{"compound": "LaO3Y", "space_group": "P-3m1", "system": "+3.6% equibiaxial strain in (0001)", "method": "DFT-LDA", "remark": "without LO-TO splitting", "top zone-centre optical mode [cm^-1]": 561}
{"compound": "C3Si2Ti", "space_group": "P3m1", "method": "DFT-LDA", "calculated E_gap [eV]": 0.89}
{"compound": "InN6Sc4Y", "space_group": "Cm", "system": "-4.5% axial strain along [010] at fixed cross-section", "method": "r2SCAN meta-GGA", "calculated minimum direct energy gap [eV]": 0.823}
{"compound": "Ag2TaNbO6", "space_group": "R-3", "method": "GGA-PBE", "E_form [eV/atom]": -1.91}
{"compound": "Hf2O8SnZr", "space_group": "P1", "method": "PET-OMat-S (machine-learned potential)", "average volume per atom [Å^3/atom]": 12.0}
{"compound": "AsFMo", "space_group": "R3m", "method": "DFT-LDA", "average volume per atom [Å^3/atom]": 15.3}
{"compound": "C2GeSi2Sn", "space_group": "Imm2", "system": "ε_biax = +1.5% in the (010) plane, all other strains zero", "method": "PBE+SOC", "DOS near EF (about ±0.2 eV) [states/eV per atom]": 0.273}
{"compound": "Ge2Ni2Th", "space_group": "I4/mmm", "system": "+0.75% equibiaxial strain in (001)", "method": "r2SCAN meta-GGA", "lattice constant a [Å]": 4.195, "c lattice constant [Å]": 9.598, "D_calc [g/cm3]": 9.727, "mean NN distance [Å]": 2.537, "shortest Th nearest-neighbour distance [Å]": 3.187, "distance from Th to its farthest first-shell neighbor [Å]": 3.514, "experimental value": "unstrained Ge2Ni2Th (ThCr2Si2 type, I4/mmm): a = 4.161, c = 9.677 Å"}
{"compound": "CdGeO4Sn2", "space_group": "Cm", "method": "DFT-LDA", "calculated minimum direct energy gap [eV]": 0.720}
{"compound": "GeSn5W3", "space_group": "Fmm2", "method": "r2SCAN meta-GGA", "remark": "doubtful: it includes the strain energy of another functional's geometry", "E_form [eV/atom]": 0.45}
{"compound": "Mo3S8W", "space_group": "P-6m2", "system": "-0.8% equibiaxial strain in (0001)", "method": "rVV10", "relative change in the (0001) interplanar spacing [%]": 0.375}
{"compound": "HfO6Sn2Ti", "space_group": "Amm2", "method": "GGA-PBEsol", "me* [m_e]": 0.96}
{"compound": "LiNbO3", "space_group": "Cmcm", "method": "GGA-PBE", "calculated E_gap [eV]": 3.36, "experimental value": "LiNbO3 (R3c): optical gap = 3.85 eV (optical absorption)"}
{"compound": "CoFe3Pd3", "space_group": "Cm", "method": "GGA-PBEsol", "average volume per atom [Å^3/atom]": 12.8}
{"compound": "B2 LiMg", "method": "MACE-MPA-0 (machine-learned potential)", "remark": "without LO-TO splitting", "top zone-centre optical mode [cm^-1]": 323}
{"compound": "Pb5SSe2Te2", "space_group": "Imm2", "method": "GGA-PBEsol", "average volume per atom [Å^3/atom]": 29.9}
{"compound": "β-N4Si3", "method": "r2SCAN meta-GGA", "directional harmonic mean hole mass ⟨1/mh*⟩⁻¹ [m_e]": 1.006}
{"compound": "O6TeW", "space_group": "P4mm", "method": "revPBE", "me* [m_e]": 0.30}
{"compound": "N5Nb3Ta2", "space_group": "Cm", "system": "+2% equibiaxial strain in (001)", "method": "PET-MAD-S 1.6 (machine-learned potential)", "energy relative to the unstrained structure [meV per atom]": 16.12, "average of the two in-plane principal stresses (tension taken as positive) [GPa]": 11.74}
{"compound": "C", "space_group": "R-3m", "system": "started as R-3m (form 1)", "method": "rev-vdW-DF2", "average volume per atom [Å^3/atom]": 9.0, "experimental value": "C (Fd-3m): volume = 5.67 Å³/atom (diffraction)"}
{"compound": "wurtzite SZn", "space_group": "P63mc", "method": "Stillinger-Weber (force field)", "isotropic shear modulus μ (Hill approximation) [GPa]": 22.24, "Young's modulus (Voigt–Reuss–Hill average) [GPa]": 61.03, "stiffness matrix element C11 [GPa]": 111.2, "stiffness matrix element C12 [GPa]": 64.91, "stiffness matrix element C13 [GPa]": 63.11, "stiffness matrix element C33 [GPa]": 111.3, "experimental value": "shear modulus = 33.3 GPa (single crystal), Young's modulus = 87.3 GPa (single crystal), C11 = 131.2 GPa, C12 = 66.3 GPa, C13 = 50.9 GPa, C33 = 140.8 GPa"}
{"compound": "rock-salt InN", "space_group": "Fm-3m", "method": "HSE06 hybrid DFT", "calculated minimum direct energy gap [eV]": 1.828, "experimental value": "InN (P63mc): band gap = 0.7 eV (approximate)"}
{"compound": "AuBiSe2", "space_group": "P3m1", "system": "at 4 GPa", "method": "GGA-PBEsol", "volume strain εV [%]": -10.89}
{"compound": "Al2Ru", "space_group": "Fm-3m", "method": "GGA-PBEsol", "remark": "without LO-TO splitting", "top zone-centre optical mode [cm^-1]": 327}